Task: estimate the GW (G0W0 from PBE) result for Al1 As4 Ga3 (Amm2).
Answer: calculated smallest direct gap 1.410 eV
Experimentally, Ga0.75Al0.25As (alloy, F-43m) has a band gap of 1.81 eV (film, 300 K, direct, reflectivity).

Task: estimate the mBJ result for Cu2 In1 O4 Sc1 (P2/m).
Answer: calculated smallest direct gap 1.541 eV

Q: What does PBE0 give for InAl3PAs3 (Pm)?
A: The calculated smallest direct gap is 2.642 eV.

Task: estimate the PBE0 result for hexagonal La₂O₂S (P3̄m1) (-0.75% biaxial strain in the (0001) plane).
Answer: calculated smallest direct gap 5.168 eV

Q: What does PBEsol give for sinoite (Si₂N₂O)?
A: The calculated smallest direct gap is 4.856 eV.

Q: What does LDA give for La3 O6 Y1 (R3̄) (-1% biaxial strain in the (0001) plane)?
A: The calculated smallest direct gap is 3.794 eV.

Q: What does GW (G0W0 from PBE) give for rock-salt ZnO (Fm-3m)?
A: The calculated smallest direct gap is 3.369 eV.
Measurements on ZnO (adamantine, P63mc) find a band gap of 3.3 eV (300 K).

Task: estimate the PBE result for Ag2 Na1 P1 S4 (I4̄2m) (-1.2% uniaxial strain along [001]).
Answer: calculated smallest direct gap 2.139 eV

Q: What does HSE06@PBE give for Ge1 N8 Si5 (Pm) (-1.5% biaxial strain in the (100) plane)?
A: The calculated smallest direct gap is 6.086 eV.

Q: What does HSE06 give for Al1 B3 N4 (P3m1) (+2% biaxial strain in the (11-20) plane)?
A: The calculated smallest direct gap is 5.960 eV.

Q: What does HSE06@PBE give for C1 Ge1 O6 Si1 (P2)?
A: The calculated smallest direct gap is 6.198 eV.

Q: What does GW (G0W0 from PBE) give for tetragonal perovskite BaTiO₃ (+1.5% biaxial strain in the (100) plane)?
A: The calculated smallest direct gap is 3.774 eV.
In experiments on unstrained BaTiO3 (tetragonal, P4mm), the smallest direct gap is 3.13 eV (single crystal, 298 K, from k^2 extrapolation, optical absorption edge).

Q: What does HSE06 give for Al1 Cu2 Ga1 O4 (P3̄m1)?
A: The calculated smallest direct gap is 3.918 eV.

Q: What does HSE06@PBE give for Al1 Ga1 S3 (Cm)?
A: The calculated smallest direct gap is 2.341 eV.

Task: estimate the HSE06@PBE result for S3 Se5 Sn4 (Cm).
Answer: calculated smallest direct gap 1.049 eV

Q: What does HSE06@PBE give for InGaAl2Sb4 (P-4m2) (-2% uniaxial strain along [110])?
A: The calculated smallest direct gap is 0.880 eV.

Task: estimate the HSE03 result for Cd2SSe (P3m1) (on the lattice of Hg2SSe).
Answer: calculated smallest direct gap 1.349 eV

Task: estimate the HSE06@PBE result for a sheet of Te2 W1.
Answer: calculated smallest direct gap 1.768 eV

Task: estimate the HSE03 result for PbGeTi2O6 (I4mm) (-3% biaxial strain in the (001) plane).
Answer: calculated smallest direct gap 3.600 eV

Task: estimate the GW (G0W0 from PBE) result for BaSrHf2O6 (Cmmm).
Answer: calculated smallest direct gap 5.379 eV

Q: What does AM05 give for Ga3PAs2 (P3m1)?
A: The calculated smallest direct gap is 1.069 eV.

Task: estimate the PBE0@PBE result for Ge1 Ru2 Si1 (P2₁) (at 1.5 GPa) (remark: doubtful: the k-points may have missed a band edge, or a crossing of bands).
Answer: calculated smallest direct gap 0.998 eV
In experiments on RuSi0.5Ge0.5 (alloy, P213) at ambient pressure, the band gap is 0.2 eV (electrical transport).

Q: What does HSE03 give for monoclinic HfO₂ (P2₁/c)?
A: The calculated smallest direct gap is 5.492 eV.
Experiment gives HfO2 (P21/c) a smallest direct gap of 5.61 eV (monoclinic, powder, 300 K, diffuse reflectance).

Q: What does HSEsol give for As3 Ga2 In1 (Imm2) (+0.5% biaxial strain in the (010) plane)?
A: The calculated smallest direct gap is 0.784 eV.

Q: What does HSE03 give for Zn2HgSeTe2 (I-4m2)?
A: The calculated smallest direct gap is 0.930 eV.

Q: What does HSE06@PBE give for F5 Li2 O1 Sb1 (P3₁) (+1.6% biaxial strain in the (0001) plane, other dimensions held)?
A: The calculated smallest direct gap is 4.522 eV.

Q: What does GW (G0W0 from PBE) give for Al1 Ga1 N2 (P3m1) (+1% biaxial strain in the (0001) plane)?
A: The calculated smallest direct gap is 4.020 eV.

Task: estimate the revTPSS result for Pb2ZrSnO6 (R3m).
Answer: calculated smallest direct gap 2.934 eV

Q: What does HSE06@PBE give for a sheet of Ge2 S1 Se1 (-2% biaxial strain in its plane)?
A: The calculated smallest direct gap is 1.328 eV.

Task: estimate the r2SCAN result for fresnoite (Ba₂TiSi₂O₈) (+4.5% biaxial strain in the (001) plane).
Answer: calculated smallest direct gap 3.776 eV

Q: What does PBE give for As1 K1 O3 (Fd3̄m) (at 12 GPa)?
A: The calculated smallest direct gap is 1.049 eV.

Task: estimate the HSE06 result for As3 Rb1 Zn4 (P4/mmm) (+0.8% uniaxial strain along [110]).
Answer: calculated smallest direct gap 0.673 eV
In experiments on unstrained As3 Rb1 Zn4 (P4/mmm), the band gap is 0.58 eV (polycrystal, Arrhenius fit of intrinsic resistivity above 595 K).